DFT results

cubic antiperovskite K3OCl / PBEsol+D3(BJ) (remark: without LO-TO splitting) / highest optical phonon frequency at Γ: 299 cm-1
NaPSeTe (space group P3m1) / DFT (PBEsol) (remark: without LO-TO splitting) / highest optical phonon frequency at Γ: 382 cm-1
As2 Ga2 In1 P1 (space group P3m1), uniaxial strain ∥ [11-20]: +1% / PET-OMat-S (machine-learned potential) (remark: without LO-TO splitting) / highest optical phonon frequency at Γ: 312 cm-1
β-tin Ge (space group I41/amd) / GFN1-xTB (tight binding) (remark: without LO-TO splitting) / highest optical phonon frequency at Γ: 81 cm-1 [experiment: Ge (Fd-3m): highest zone-centre phonon = 301 cm⁻¹ (Raman spectroscopy)]